- NbVN2 (space group P-6): PET-MAD-S 1.6 (machine-learned potential) c44 182.7 GPa, highest zone-center phonon frequency of the computed cell 726.2 cm-1, ν (Hill average) 0.241, longitudinal wave velocity of the polycrystalline aggregate 8.916 km s⁻¹, polycrystalline transverse sound velocity 5.207 km s⁻¹, Debye temperature from elastic constants 784.1 K
- beta-Sn3N4 (space group P63/m): PET-OMat-S (machine-learned potential) c44 20.22 GPa, ν (Hill average) 0.376, empirically predicted hardness HV 4.481 GPa, longitudinal wave velocity of the polycrystalline aggregate 5.113 km s⁻¹, polycrystalline transverse sound velocity 2.281 km s⁻¹, Debye temperature from elastic constants 297.1 K; vs measured: Sn3N4 (Fd-3m): Vickers hardness = 11 GPa (load 1 N)
- CrNi₃ (space group P6̄m2, #187): SevenNet-l3i5 (machine-learned potential) c44 57.41 GPa, ν (Hill average) 0.369, longitudinal wave velocity of the polycrystalline aggregate 6.373 km s⁻¹, polycrystalline transverse sound velocity 2.906 km s⁻¹, Debye temperature from elastic constants 438.2 K
- NbSiC2 (space group R3m): PET-OMAD-S (machine-learned potential) c44 45.98 GPa, ν (Hill average) 0.328, longitudinal wave velocity of the polycrystalline aggregate 7.766 km s⁻¹, polycrystalline transverse sound velocity 3.932 km s⁻¹, Debye temperature from elastic constants 570.6 K